Formula; Symmetry; Case; Functional; Theoretical smallest direct gap [eV]; experiment
trigonal MgCd₂ZnS₄; P3m1; -; HSE06@PBE; 2.473; -
tetragonal KMgSb; P4/nmm; (001) plane strained biaxially by -4.5%; rSCAN; 1.743; -
tetragonal Ta₂O₅; I4/mmm; -; DFT (LDA); 1.531; Ta2O5 (Amm2): band gap 4.0 eV (powder, diffuse reflectance)
monoclinic ZrGeSi₂O₈; C2; (100) plane strained biaxially by -1.5%; PW91; 4.469; -